Calculated properties

* Ga2Al2SbAs3 (space group Amm2): PET-MAD-S 1.6+D3(BJ) (machine-learned potential) (remark: without LO-TO splitting) top zone-centre optical mode 376 cm⁻¹
* triphylite (lithium iron phosphate), uniaxial strain ε = +1% along [100]: DFT (PBEsol) (remark: not the ground state) average volume per atom 10.2 Å³/atom; vs experimental value: unstrained LiFePO4 (Pnma): volume = 10.39 Å³/atom (293 K, diffraction)
* Al2AsP (space group P-4m2, No. 115), uniaxial strain ε = +3% along [001]: DFT (PBE) ΔE vs. the undeformed cell 4.981 meV/atom, axial stress under uniaxial loading (tensile positive) 2.476 GPa
* Y3LuO6 (space group R3, No. 146), under biaxial strain of +1.2% in the (0001) plane: DFT (PBE) a 5.829 Å, c lattice constant 14.92 Å, ρ_calc 6.100 g/cm3, average nearest-neighbor distance 2.237 Å, shortest center-to-vertex distance in the Y coordination polyhedron 2.250 Å, largest Y–ligand distance in the first coordination shell 2.374 Å
* lanthanum aluminate (space group Imma, No. 74), pressure: 3 GPa: DFT (PBE) conduction-band effective mass 0.63 m_e
* Li2AuF5 (space group Cmcm, No. 63): PBE+D3(BJ) average volume per atom 14.7 Å³/atom
* PdPtS2 (space group Pmmm, No. 47), ordered, space group Pmmm, 33% unlike pairs: LAK (remark: doubtful: it includes the strain energy of another functional's geometry) ΔE vs. Pmm2 order 1.126 meV/atom
* InGa2P2As (space group P3m1, No. 156): PET-MAD-S 1.6 (machine-learned potential) elastic stiffness coefficient c44 34.16 GPa, ν_VRH 0.262, Vickers hardness (empirical model) 5.819 GPa, aggregate compressional wave velocity V_P 5.021 km/s, polycrystalline transverse sound velocity 2.852 km/s, Debye temperature from elastic constants 332.7 K
* WMoS2Se2 (space group P3m1, No. 156), +2.4% equibiaxial strain in (0001), other strain components zero: PBE+D3(BJ) (remark: without LO-TO splitting) top zone-centre optical mode 427 cm⁻¹
* strontium aluminum tantalate (space group P4/mmm, No. 123), under biaxial strain of +0.5% in the (001) plane: DFT (PBE) average volume per atom 12.5 Å³/atom
* Co3PtPd8Ni4 (space group R3m), at 16 GPa: DFT (PBEsol) D(E) averaged from about 0.4 eV below to about 0.4 eV above E_F 1.261 states/eV per atom, spin polarization around the Fermi energy -51.03 %, largest local magnetic moment (spin contribution) 1.944 μB
* lithium zinc vanadate (space group P4122, No. 91): PBE+U formation energy per atom -2.24 eV per atom
* SrPbTi2O6 (space group Pmm2, No. 25), under biaxial strain of +0.8% in the (100) plane: DFT (PBE) calculated smallest valence-to-conduction band gap at the same k-point 2.134 eV
* rhodium (space group Fm-3m, No. 225): MACE-MPA-0 (machine-learned potential) K_0 298 GPa; vs experimental value: bulk modulus = 270.4 GPa (298 K, isothermal)
* CdSnSeTe (space group R3m): DFT (PBEsol) calculated band-gap energy 0.00 eV
* BaTiO2S (space group Pm, No. 6): DFT (PBE) a 4.892 Å, cell parameter along the b axis 3.786 Å, c lattice constant 5.008 Å, ρ_calc 4.462 g/cm3, average nearest-neighbor distance 2.114 Å, conventional unit cell angle β 90.06 °
* HfO2 (space group P42/nmc): DFT (r2SCAN) K_0 203 GPa; vs experimental value: HfO2 (PbCl2 type, Pnma): bulk modulus = 340 GPa
* ScInAlN3 (space group P3m1, No. 156), uniaxial strain ε = -1.5% along [1-100]: PET-OMAD-S (machine-learned potential) ΔE vs. the undeformed cell 2.560 meV/atom, axial stress under uniaxial loading (tensile positive) -5.161 GPa
* Sn3Si3C4Ge2 (space group P3m1, No. 156): rev-vdW-DF2 a 3.354 Å, c lattice constant 20.73 Å, ρ_calc 5.212 g/cm3, average nearest-neighbor distance 2.086 Å
* MgSnSSe (space group R3m): DFT (PBE) formation energy per atom -0.80 eV per atom
* TaVRu2 (space group P4/mmm, No. 123), under biaxial strain of -2.25% in the (001) plane: WC calculated band-gap energy 0.00 eV
* In2AlAs3 (space group I-4m2): DFT (PBEsol) G_VRH 29.97 GPa, Hill-averaged Young's modulus 77.20 GPa, elastic stiffness coefficient c11 107.9 GPa, elastic stiffness coefficient c12 27.88 GPa, elastic stiffness coefficient c13 47.33 GPa
* AlInAs2 (space group P-3m1, No. 164): DFT-LDA D(E) averaged from about 0.2 eV below to about 0.2 eV above E_F 0.454 states/eV per atom
* SnSi3S8 (space group C2, No. 5): DFT (r2SCAN) calculated band-gap energy 2.66 eV